DFT results

With PBE+D3(BJ), we obtain for ordered AlAs₀.₂₅Sb₀.₇₅ (P-43m) a formation energy of -0.1 eV per atom.
In the lab, BAs (F-43m) shows a = 4.78 Å (powder X-ray diffraction) and a density of 5.22 g/cm³. Calculations on cubic BAs (F-43m) with GGA-PBEsol yield a lattice constant a of 4.778 Å, a density of 5.221 g/cm³ and a mean distance to the nearest neighbour of 2.069 Å.
With r²SCAN, we obtain for 4H-GeC (+2% biaxial strain in the (0001) plane) (remark: doubtful) an electron effective mass of 0.37 electron masses.
Calculations on Zn₆SSe₄Te (P3m1) with GGA-PBEsol yield a formation energy of -0.6 eV per atom.
With GGA-PBE, we obtain for ScGaO3 (Pm-3m) a density of states within about 0.2 eV of the Fermi level of 1.014 states/eV per atom.
With DFT-LDA, we obtain for NbZrO₄ (P2₁) a lowest optical phonon at the zone centre (negative if imaginary) of 136.7 cm⁻¹.
With GGA-PBEsol, we obtain for Ga2TeSe (R-3m) (-1% biaxial strain in the (11-20) plane) an energy relative to the unstrained cell of 1.559 meV/atom and a mean in-plane stress, positive in tension of -1.057 GPa.
With PBEsol0, we obtain for ScZnInO4 (R3m) a computed smallest direct gap of 4.109 eV.
With GGA-PBEsol, we obtain for PtSb (P6₃/mmc) (on the lattice of NiSb) a density of states within about 0.2 eV of the Fermi level of 0.303 states/eV per atom and a mean Fermi velocity of 9.307 10⁵ m/s.
With PET-MAD-S 1.6 (machine-learned potential), we obtain for HfSi₅N₈ (Pm) (remark: without LO-TO splitting) a highest zone-center phonon of 1118 cm⁻¹.
With PBE0@PBE, we obtain for Li₄GeO₄ (Cmcm) a computed smallest direct gap of 6.864 eV.
With r²SCAN, we obtain for ZrHf₂SiO₈ (Pmm2) a formation energy of -3.2 eV per atom.
With GW (G0W0@PBEsol), we obtain for HfSnO₃ (R-3) (+3% biaxial strain in the (0001) plane) a computed smallest direct gap of 4.687 eV.
Calculations on β-H₂CoO₂ (+1.6% biaxial strain in the (0001) plane) with r²SCAN yield a magnetic moment of 0.6 μB per atom.
In the lab, unstrained GaP (zincblende, F-43m) shows a bulk modulus of 88.7 GPa. Calculations on GaP (on the lattice of GaAs) with RPBE+D3 yield a bulk modulus of 45 GPa.
With GGA-PBE, we obtain for ordered W₀.₅Mo₀.₅Al₅ (P312) a lattice constant a of 4.910 Å, a lattice constant c of 8.882 Å, a density of 4.921 g/cm³, a mean distance to the nearest neighbour of 2.753 Å, a shortest distance from Mo to its first shell of neighbours of 2.749 Å and a longest distance from Mo to its first shell of neighbours of 2.835 Å.
Calculations on a sheet of InGaTe2 with PET-OMAD-S (machine-learned potential) yield a mean in-plane Young's modulus of the sheet of 45.05 N/m.
Calculations on TiSi₃C₄ (P3m1) (-0.8% biaxial strain in the (0001) plane) with PET-MAD-S 1.6+D3(BJ) (machine-learned potential) yield an energy relative to the unstrained cell of 2.260 meV/atom and a mean in-plane stress, positive in tension of -4.231 GPa.
With GFN1-xTB (tight binding), we obtain for Si₁₁C (Pm) (-1% biaxial strain in the (001) plane) a computed band gap of 0.0 eV.
Calculations on CdI2-type MgCl₂ (+0.5% biaxial strain in the (0001) plane) with GGA-PBEsol yield an electron effective mass of 0.37 electron masses.
With r²SCAN, we obtain for GaAlNBi (Pmm2) a lattice constant a of 3.221 Å, a lattice constant b of 4.003 Å, a lattice constant c of 6.063 Å, a density of 6.790 g/cm³ and a mean distance to the nearest neighbour of 2.162 Å.
With GGA-PBE, we obtain for SrPbCrNbO6 (F-43m) (-2.25% biaxial strain in the (001) plane, other dimensions held) a mean distance to the nearest neighbour of 2.109 Å, a shortest distance from Pb to its first shell of neighbours of 2.753 Å and a longest distance from Pb to its first shell of neighbours of 2.785 Å.
With PET-OMAD-S+D3(BJ) (machine-learned potential), we obtain for Si₂GeO₆ (C222) (at 5 GPa) a volume of 14 Å³ per atom.
Calculations on TaMo2N3 (P-3m1) (at 6 GPa) with PET-OMat-S (machine-learned potential) yield a volume of 10 Å³ per atom.